Computed values

Experiment gives ZrSnS3 (Pnma) a band gap of 1.21 eV (powder, optical measurement). ZrSnS3 (Pnma) was studied in vdW-DF-cx, where its calculated electronic band gap equals 0.79 eV.
monoclinic Cu4KAsS4 (P2_1, monoclinic) was studied in B3LYP (remark: it relaxed far from the starting structure), where its calculated smallest valence-to-conduction band separation at the same k-point equals 2.96 eV.
As measured, HgBaSe2 (Pmc21) has a volume of 30.76 Å³/atom (153 K, diffraction). orthorhombic HgBaSe2 (Pmc2_1, orthorhombic) was studied in AM05, where its volume equals 30.9 Å^3/atom.
tetragonal strontium carbide (I4/mmm, tetragonal) was studied in DFT-r2SCAN, where its calculated smallest valence-to-conduction band separation at the same k-point equals 2.80 eV.
In the lab, Mo2C (Pbcn) shows a formation enthalpy of -52.3 kJ/mol, or -0.181 eV/atom (orthorhombic, 298 K). Mo2C (Pbcn) was studied in r2SCAN+D4, where its enthalpy of formation equals -0.15 eV/atom.
Experimentally, Cr2O3 (R-3c) has a formation enthalpy of -1130.4 kJ/mol (rhombohedral, 298 K). rhombohedral chromia (R-3c, rhombohedral) was studied in rev-vdW-DF2, where its enthalpy of formation equals -2.13 eV/atom.
Experimentally, LiCoO2 (R-3m) has a formation enthalpy of -679.6 kJ/mol (powder, 300 K). Within DFT (LDA), layered LiCoO2 (R-3m) is found to have an enthalpy of formation of -1.79 eV/atom.
When Na2B4O7 (P-1) is measured, the formation enthalpy is -777.7 kcal/mol (298 K, crystalline). Within r2SCAN+D3, alpha-sodium tetraborate is found to have an enthalpy of formation of -2.54 eV/atom.
In the lab, NaClO3 (P213) shows a C44 of 11.7 GPa (single crystal, 293 K, ultrasonic). cubic sodium chlorate was studied in DFT-PBEsol, where its elastic constant C33 equals 49.8 GPa, its elastic constant C44 equals 11.8 GPa and its elastic constant C66 equals 11.8 GPa.
Measurements on W10O29 (P2/m) find a volume of 13.67 Å³/atom (diffraction). Within rev-vdW-DF2, Magnéli phase W10O29 is found to have a volume of 14.0 Å^3/atom.
When AlZr3 (Pm-3m) is measured, the volume is 21.18 Å³/atom (diffraction). Within BLYP, L12 AlZr3 is found to have a volume of 21.8 Å^3/atom.
kesterite-type CZTS (using the r²SCAN-relaxed structure) was studied in DD-RSH-CAM with spin-orbit coupling, where its calculated electronic band gap equals 1.74 eV.
In the lab, KI (Fm-3m) shows a bulk modulus of 11.7 GPa (rocksalt, 293 K). KI (Fm-3m) was studied in r2SCAN+rVV10, where its bulk modulus B0 equals 14 GPa.
orthorhombic NiYGe3 (Cmmm, orthorhombic) was studied in DFT (LDA), where its volume equals 17.0 Å^3/atom.
Experimentally, WSe2 (P63/mmc) has a smallest direct gap of 1.71 eV (2H, 77 K, A exciton transition energy, exciton binding not added). 2H-tungsten diselenide (geometry from r2SCAN plus rVV10 nonlocal correlation) was studied in G0W0@PBE, where its calculated smallest valence-to-conduction band separation at the same k-point equals 1.87 eV.
When CsCuZrS3 (Cmcm) is measured, a = 3.781 Å (single crystal, 293 K, single-crystal X-ray diffraction, on the paper's own axes). Within revPBE, CsCuZrS3 (Cmcm) is found to have an a-axis length of 3.841 Å, a b lattice parameter of 15.964 Å and a c-axis lattice parameter of 9.952 Å.
Experiment gives FePt (P4/mmm) a volume of 13.80 Å³/atom (diffraction). Within PBE0, L10 iron platinum is found to have a volume of 14.3 Å^3/atom.
When LiF (Fm-3m) is measured, the refractive index is 1.392 (single crystal, visible). rock-salt lithium fluoride was studied in PBE+D3 (remark: of the electrons alone, at long wavelengths), where its RI equals 1.44 and its refractive index anisotropy (Δn) equals 0.000.
In the lab, K3SbS4 (Cmc21) shows a = 10.712, b = 11.289, c = 7.705 Å (diffraction, on the paper's own axes). orthorhombic potassium thioantimonate was studied in vdW-DF3-opt2, where its a-axis length equals 10.562 Å, its b lattice parameter equals 11.186 Å and its c-axis lattice parameter equals 7.626 Å.
When Ga5Ba4LiSe12 (P-421c) is measured, the volume is 27.35 Å³/atom (93 K, diffraction). tetragonal Ga5Ba4LiSe12 (P-42_1c, tetragonal) was studied in r2SCAN+rVV10, where its volume equals 27.5 Å^3/atom.
When CaMoO4 (I41/a) is measured, the refractive index is 1.974 (powellite, tetragonal, at 589 nm) and the size of the birefringence is 0.011 (powellite, at 589 nm). Within HSEsol, scheelite-type CaMoO4 (I41/a) (remark: of the electrons alone, at long wavelengths) is found to have a RI of 1.90 and a refractive index anisotropy (Δn) of 0.00436.
Measurements on TlCl (Pm-3m) find a band gap of 3.25 eV (CsCl structure, 4.2 K, indirect, X6+ to R6-). CsCl-type thallium chloride was studied in DFT-HSE06, where its calculated electronic band gap equals 2.94 eV.
In experiments on MgTiO3 (R-3), the band gap is 3.7 eV (298 K). geikielite (MgTiO3) (R-3) (on the r2SCAN structure) was studied in B3LYP, where its calculated electronic band gap equals 5.56 eV.
Experimentally, BaO (Fm-3m) has a C44 of 35.5 GPa (single crystal, 293 K, ultrasonic). Within RPBE, rock-salt barium oxide is found to have an elastic constant C33 of 98.3 GPa, an elastic constant C44 of 36.1 GPa and an elastic constant C66 of 36.1 GPa.